Compound & Space group & Method & Remark & Volume per atom [Å³ per atom] & lab value \\
\hline
ullmannite-type BiIrSe & - & r²SCAN+D3(BJ) & - & 21.0 & - \\
monoclinic ordered CdSiAs$_{0.5}$Sb$_{1.5}$ & No. 5 & r²SCAN+rVV10 & - & 28.2 & - \\
calcite-type InBO$_3$ & - & r2SCAN meta-GGA & - & 10.5 & volume = 10.36 Å³/atom (296 K, diffraction) \\
NbRh2 & Fd-3m & MACE-MPA-0 (machine-learned potential) & - & 15.6 & - \\
tetragonal Hf-Mo compound HfMo$_5$ & No. 123 & HSE06 hybrid DFT & - & 16.3 & - \\
BaRhGa & P4/nmm & DFT (PBEsol) & - & 25.9 & - \\
Ta2Ru2VN5 & P-6m2 & DFT (PBEsol) & - & 10.0 & - \\
BeZn2SSe2 & Imm2 & r2SCAN meta-GGA & - & 19.8 & - \\
orthorhombic GaAuSSe & No. 24 & SevenNet-0 (machine-learned potential) & doubtful: it relaxed to a cell whose proportions differ from the given one's by over 8% & 23.2 & - \\
hexagonal Co$_2$NiSiGe & No. 187 & DFT-LDA & - & 11.7 & - \\
tetragonal zinc arsenide (Zn$_2$As) & No. 129 & r²SCAN+rVV10 & - & 17.0 & - \\
TiNbP2 & P-3m1 & r2SCAN meta-GGA & - & 15.9 & - \\
monoclinic cadmium lead oxide (Cd$_2$PbO$_4$) & No. 12 & r2SCAN meta-GGA & - & 14.3 & - \\
rhombohedral vanadium nitride (V$_3$N$_2$) & No. 167 & HSE06 hybrid DFT & - & 9.5 & - \\
WC-type ZrS & - & r2SCAN meta-GGA & - & 17.9 & ZrS (P4/nmm): volume = 19.88 Å³/atom (diffraction) \\
cubic In-Li compound In$_3$Li & No. 221 & r²SCAN+D3(BJ)-ATM & - & 22.5 & - \\